| formula | symmetry | system | lab value | functional | remark | result |
|---|---|---|---|---|---|---|
| triclinic La6BiAs3Te2 | P-1, no. 2 | neutral Te(As) defect (site 2 of 2), cell size N_atoms = 36 | - | r2SCAN meta-GGA | - | DOS within ~0.4 eV of EF 0.398 states/eV per atom |
| CuC4N2H4Cl2 | - | freestanding sheet | - | DFT-LDA | - | electron affinity χ 5.25 eV |
| monoclinic TiAlTa2C4 | P2/m, no. 10 | neutral Ti(Al) defect, cell size N_atoms = 32 | - | rev-vdW-DF2 | - | DOS within ~0.4 eV of EF 0.246 states/eV per atom |
| orthorhombic Ba2TiSnO6 | Amm2, no. 38 | neutral Cu(i) defect, 30-site supercell, all Δμ = 0 relative to the elemental phases | - | HSE06 hybrid DFT | doubtful: it includes the strain energy of another functional's geometry | energy of formation 5.07 eV |
| monoclinic Ti3NbC2N2 | Pm, no. 6 | - | - | OFR2 | - | DOS within ~0.4 eV of EF 0.361 states/eV per atom |
| hexagonal Co5Al (10-10) | P-62m, no. 189 | d_slab = 11.2 Å | - | DFT (PBEsol) | - | DOS within ~0.2 eV of EF 1.152 states/eV per atom; electron spin polarization in an energy window around EF -58.43 %; largest local magnetic moment (spin contribution) 1.674 Bohr magnetons |
| β-MoNi4 (100) | - | d_slab = 8.5 Å | bulk MoNi4 (I4/m): band gap = 0 eV (metallic, no gap) | DFT-LDA | - | theoretical band gap Eg 0.00 eV |
| La3Ir7Rh2 | C2/m | Pd substituting for Rh, 1 in 6 | - | HISS | - | DOS within ~0.4 eV of EF 0.545 states/eV per atom |
| rhombohedral indium sesquitelluride (0001) | R-3c, no. 167 | d_slab = 10.0 Å | - | r2SCAN meta-GGA | - | electron affinity χ 5.31 eV |
| Ag2Al2TeSe3 | Fmm2 | - | - | HSE06 hybrid DFT | - | theoretical band gap Eg 1.51 eV |
| orthorhombic HfMoGe (100) | Pnma, no. 62 | d_slab = 7.0 Å | - | HSE12s | doubtful: it includes the strain energy of another functional's geometry | surface energy γ 3.00 J/m2 |
| Tl2CdGeS4 | I-42m | (001) surface, 13.0 Å film | - | HSE06 hybrid DFT | - | theoretical band gap Eg 0.35 eV |
| tetragonal WRh2 (001) | I4_1/amd, no. 141 | d_slab = 11.5 Å | - | r2SCAN meta-GGA | - | avg. NN distance rNN 2.619 angstrom; slab thickness between the outermost nuclei 9.554 angstrom; shortest nearest-neighbor distance 2.564 angstrom |
| monoclinic Zn3Si2GeP6 | C2, no. 5 | - | - | r2SCAN meta-GGA | - | theoretical band gap Eg 0.89 eV |
| tetragonal Ca4GeTe4Se | I4, no. 79 | - | - | PET-OMAD-S (machine-learned potential) | - | Hill-averaged shear modulus GH 24.52 GPa; Hill-averaged Young's modulus 61.00 GPa; elastic stiffness coefficient c11 92.34 GPa; elastic stiffness coefficient c12 19.99 GPa; elastic stiffness coefficient c13 11.83 GPa; elastic stiffness coefficient c33 86.18 GPa |
| In2Al4AsSb5 | P1 | neutral As-on-Sb antisite (site 1 of 5), 24-atom cell, from the pure elements | - | TM | doubtful: it includes the strain energy of another functional's geometry | energy of formation -0.34 eV |
| β-Cr2N | P-31m | (10-10) surface, 8.2 Å film | - | DFT-LDA | - | DOS within ~0.2 eV of EF 0.846 states/eV per atom |
| zinc-blende aluminum monophosphide | - | Mo(Al) defect, sublattice concentration 1/27 | - | DFT (PBEsol) | doubtful | substitutional energy 3.09 eV |
| cubic Cu5NiSe8 | F-43m, no. 216 | - | - | PBEsol+DMFT | - | largest long-lived d-shell local moment in the paramagnetic state 0.133 Bohr magnetons; highest instantaneous on-site magnetic moment of the d electrons 1.104 Bohr magnetons; quasiparticle mass renormalization 1.072 |
| cubic Y3Ni6Al2 | Im-3m, no. 229 | Hf(Y) defect, sublattice concentration 1/12 | - | DFT (PBEsol) | - | DOS within ~0.4 eV of EF 0.675 states/eV per atom |
| cubic LiScRhSb | F-43m, no. 216 | neutral Rh(Li) defect, cell size N_atoms = 64 | - | DFT-LDA | doubtful: the moment doesn't fit the electron count, so bands are partly filled on this k-mesh | theoretical largest Eg near the Fermi energy 0.300 eV; theoretical energy separation between the highest filled and lowest empty states 0.000 eV |
| orthorhombic LaAu2ZnAl | F222, no. 22 | - | - | SOGGA | - | DOS within ~0.4 eV of EF 0.618 states/eV per atom |
| monoclinic Mg2Zn5O7 | Cm, no. 8 | neutral Vac(O) defect (site 5 of 7), cell size N_atoms = 28 | - | LMBJ | - | theoretical largest Eg near the Fermi energy 3.020 eV; theoretical energy separation between the highest filled and lowest empty states 3.020 eV |
| tetragonal Pt5Cu4 (100) | I4/mmm, no. 139 | d_slab = 8.1 Å | - | DFT (PBEsol) | - | DOS within ~0.2 eV of EF 1.157 states/eV per atom |